Au2Cu2InSn (I4mm) | GGA-PBE | D(E) averaged from about 0.2 eV below to about 0.2 eV above E_F 0.306 states/eV per atom
HfPt3S7Se (P3m1), pressurized to 4.5 GPa | PBE+D3(BJ) | atomic volume 17.5 Å3/atom
NaNbO3 (Pnma) | PET-MAD-S 1.6 (machine-learned potential) | atomic volume 11.7 Å3/atom [measured: NaNbO3 (Pbcm): volume 11.88 Å³/atom (diffraction)]
N2OSiTi (Cc) | SevenNet-0+D3(BJ) (machine-learned potential) | atomic volume 14.2 Å3/atom
AuAg2Cu2In7 (P2), -3% biaxial strain in the (001) plane | GGA-PBEsol | computed bandgap 0.00 eV
Ge3N8SiSn2 (C2) | MACE-MPA-0+D3(BJ) (machine-learned potential) | θ_D from elastic constants 510.1 K
FeCo2NiB2 (Fmm2), -1% biaxial strain in the (100) plane | GGA-PBEsol | length of lattice vector a 4.205 angstrom | lattice constant b 6.980 angstrom | length of lattice vector c 6.880 angstrom | D_calc 8.355 g/cc | mean NN distance 2.097 angstrom | shortest center-to-vertex distance in the B coordination polyhedron 2.088 angstrom
Ba2O6SnTi (Fm-3m) | GGA-PBE (remark: without LO-TO splitting) | highest phonon wavenumber at q = 0 (without LO–TO splitting) 716 cm^-1
Fe2SnV (I4/mmm), ε_biax = +1.5% in the (100) plane | GGA-PBE | length of lattice vector c 5.947 angstrom | D_calc 8.403 g/cc | mean NN distance 2.595 angstrom | shortest center-to-vertex distance in the V coordination polyhedron 2.590 angstrom | maximum distance from V to its first-shell neighbors 3.058 angstrom | strain component in the direction normal to (100) -1.167 %
TaNb3V2N6 (P3m1), +0.75% biaxial strain in the (0001) plane | r²SCAN | atomic volume 10.3 Å3/atom
NiSnI6 (R3) | mBJ | highest spin magnetic moment among all atomic sites 1.512 Bohr magnetons
cubic BaO3Zr, -1.2% uniaxial deformation along [111] | GLLB-SC | electron band mass 0.57 m_0